GdYAl2O6 (Pmn21) was studied in r2SCAN, where its V/N equals 10.3 Å^3/atom.

Within r2SCAN, Ba8Ga4HfTiTe2O24 (R-3m) is found to have a V/N of 14.0 Å^3/atom.

C1 Hg1 Ta2 (No. 164) was studied in PBEsol, where its V/N equals 15.2 Å^3/atom.

Within r2SCANh, Ag1 O24 Zn23 (No. 12) is found to have a V/N of 9.8 Å^3/atom.

B1 Ba1 N7 O2 Si5 (No. 1) was studied in r2SCAN, where its V/N equals 11.3 Å^3/atom.

B12 Ca1 Hf4 Mo4 Sn3 (No. 164) was studied in PBEsol, where its V/N equals 12.7 Å^3/atom.

Ac5Ni6Rh4B10C5 (I-4m2) was studied in r2SCAN, where its V/N equals 12.8 Å^3/atom.

Ba7 O21 Ta6 (No. 194) was studied in r2SCAN+rVV10, where its V/N equals 14.2 Å^3/atom.

Al1 As3 In2 (No. 31) was studied in r2SCAN+rVV10, where its V/N equals 26.2 Å^3/atom.

Within r2SCAN, Si3N4 (P2/m) is found to have a V/N of 11.7 Å^3/atom. When Si3N4 (P63/m) is measured, the volume is 10.39 Å³/atom (200 K, diffraction).

Cs2 Li8 S2 Se3 (No. 139) was studied in HSE06, where its V/N equals 21.4 Å^3/atom.

Within r2SCAN+U, ferric arsenate (No. 63) is found to have a V/N of 11.7 Å^3/atom. In experiments on FeAsO4 (P21/c), the volume is 12.36 Å³/atom (diffraction).

Within r2SCAN, Hf2ZrN4 (I-42d) is found to have a V/N of 10.9 Å^3/atom.

Within r2SCAN, magnesium sulfide (No. 160) is found to have a V/N of 22.7 Å^3/atom. When MgS (Fm-3m) is measured, the volume is 17.61 Å³/atom (diffraction).

WReCo2P2 (Pmn21) was studied in r2SCAN, where its V/N equals 11.8 Å^3/atom.

Ca4 Ir1 Pd1 (No. 15) was studied in r2SCAN, where its V/N equals 27.3 Å^3/atom.

Within r2SCAN+rVV10, Cu2 Mg8 S9 (No. 162) is found to have a V/N of 17.2 Å^3/atom.

Al1 Fe1 Ta1 (No. 63) was studied in r2SCAN, where its V/N equals 14.3 Å^3/atom.

Within r2SCAN, antimony pentoxide (No. 62) is found to have a V/N of 11.7 Å^3/atom. Experimentally, Sb2O5 (C2/c) has a volume of 11.37 Å³/atom (diffraction).

O41 Ru12 Tl12 (No. 156) was studied in r2SCAN, where its V/N equals 12.4 Å^3/atom.

Hf2 K1 N3 (No. 139) was studied in r2SCAN, where its V/N equals 15.3 Å^3/atom.

Ba1 C2 N4 Zn1 (No. 122) was studied in r2SCAN, where its V/N equals 15.2 Å^3/atom. Experiment gives Ba1 C2 N4 Zn1 (Pbca) a volume of 15.29 Å³/atom (293 K, diffraction).

Within r2SCAN+rVV10, super-Cmcm indium antimonide is found to have a V/N of 27.9 Å^3/atom. Experiment gives InSb (F-43m) a volume of 33.98 Å³/atom (diffraction).

Within r2SCAN, CsRbTa4O10F2 (I-4m2) is found to have a V/N of 16.1 Å^3/atom.